Computed values

Formula  Symmetry  Theory  Average volume per atom [Å³/atom]  experiment
CuMnO2  C2/m  HSE06 hybrid DFT  11.6  volume 11.38 Å³/atom (diffraction)